Calculated properties

formula	space group	case	measured	functional	remark	V/N [Å^3/atom]
Y$_4$Bi$_2$NbSbO$_{14}$	C2/m, No. 12	-	-	SevenNet-0 (machine-learned potential)	-	14.2
ZrWMo$_2$Se$_2$Te$_6$	Pm, No. 6	pressure: 4 GPa	-	r2SCAN+rVV10	-	23.6
Al2PBr	R-3m	at 2 GPa	-	DFT (LDA)	-	19.0
R8 Ge	-	-	Ge (Fd-3m): volume = 22.64 Å³/atom (298 K, diffraction)	DFT-PBEsol	-	20.5
CrMoN$_2$	Pmm2, No. 25	-	-	DFT-PBE	-	9.2
tetragonal CsPbI$_3$	-	-	CsPbI3 (Pnma): volume = 44.51 Å³/atom (295 K, diffraction)	PET-OMat-S+D3(BJ) (machine-learned potential)	-	48.0
Sc$_2$In	P6$_3$/mmc, No. 194	-	-	MACE-MPA-0 (machine-learned potential)	-	23.3
ScInYGaN4	P2/m	+0.8% uniaxial strain along [100]	-	DFT-PBEsol	-	12.1
Ag$_3$CdNiSe$_4$	P$\bar{4}$3m, No. 215	antiferromagnetic order between adjacent (111) planes	-	RPBE	-	26.4
cuprite Cu$_2$O	-	-	volume = 12.96 Å³/atom (diffraction)	DFT-PBE	-	13.3
chalcopyrite CuAlS$_2$	-	-	volume = 18.38 Å³/atom (diffraction)	AM05	-	18.2
Ge3Si5	P3m1	-	-	PBE+rVV10L	-	21.5
HfPtSSe$_3$	P3m1, No. 156	-	-	r2SCAN+D3(BJ)	-	22.8
calcite (CaCO$_3$)	-	-	volume = 12.25 Å³/atom (diffraction)	vdW-DF-cx+U	-	12.3
fluorite-type CoSi$_2$	Fm$\bar{3}$m, No. 225	pressure: 5 GPa	CoSi2 (Fm-3m) at ambient pressure: volume = 12.87 Å³/atom (diffraction)	LAK	-	12.4
Nb5Ga13	Cmmm	-1% uniaxial strain along [001]	unstrained Nb5Ga13 (Cmmm): volume = 15.99 Å³/atom (diffraction)	DFT-PBE	-	16.2
LiMnO$_2$	P2/c, No. 13	pressure: 2 GPa	LiMnO2 (Pmmn) at ambient pressure: volume = 9.23 Å³/atom (diffraction)	DFT-PBE	-	9.2
La$_2$VCrO$_6$	P2$_1$/c, No. 14	-	-	PBE+U	-	12.4
Sc$_4$AlN$_5$	Immm, No. 71	-	-	MACE-MPA-0 (machine-learned potential)	-	10.9
B2 CoAl	-	-	-	RPBE	-	11.9
CdPbS$_2$	P4/mmm, No. 123	-	-	DFT (LDA)	-	22.2
Mg4CePtAg2	R-3m	-1.5% uniaxial strain along [11-20]	-	DFT-PBEsol	-	20.4
ZrSiTe	P4/nmm, No. 129	-	volume = 21.58 Å³/atom (diffraction)	r2SCAN+rVV10	doubtful: it relaxed to a cell whose proportions differ from the given one's by over 8%	22.7
TiWCo$_4$	F$\bar{4}$3m, No. 216	-	-	PET-OMat-S (machine-learned potential)	-	12.1